Simulation summary

Pt2TlZn (P4/mmm) was studied in PBEsol, where its D_calc equals 16.85 g/cm^3, its average nearest-neighbour interatomic distance equals 2.713 Å, its cell length a equals 2.980 Å, its cell parameter along the c axis equals 7.325 Å and its ⟨d_NN⟩ (Tl site, 12-fold coordination) equals 2.973 Å.
Within LDA, ordered Mg0.8Zn0.2O (Immm) is found to have a D_calc of 4.433 g/cm^3, an average nearest-neighbour interatomic distance of 2.078 Å, a cell length a of 2.954 Å, a cell length b of 4.172 Å, a cell parameter along the c axis of 14.75 Å and a ⟨d_NN⟩ (Zn site, 6-fold coordination) of 2.103 Å.
Within PBEsol, MnP-type palladium monogermanide (Pnma) is found to have a D_calc of 9.396 g/cm^3, an average nearest-neighbour interatomic distance of 2.484 Å, a cell length a of 5.716 Å, a cell length b of 3.569 Å, a cell parameter along the c axis of 6.205 Å and a ⟨d_NN⟩ (Pd site, 10-fold coordination) of 2.720 Å. In experiments on it, a = 5.8, b = 3.5 Å (powder, X-ray diffraction, on the paper's own axes).
cubic copper nitride (-2.4% uniaxial strain parallel to [001]) was studied in PBEsol, where its D_calc equals 6.360 g/cm^3, its average nearest-neighbour interatomic distance equals 1.874 Å, its minimum distance from N to its nearest neighbors equals 1.847 Å, its maximum distance from N to its first-shell neighbors equals 1.901 Å and its mean lateral strain ε_lat equals 0.445 %. Experimentally, unstrained Cu3N (Pm-3m) has a density of 5.84 g/cm³ (298 K).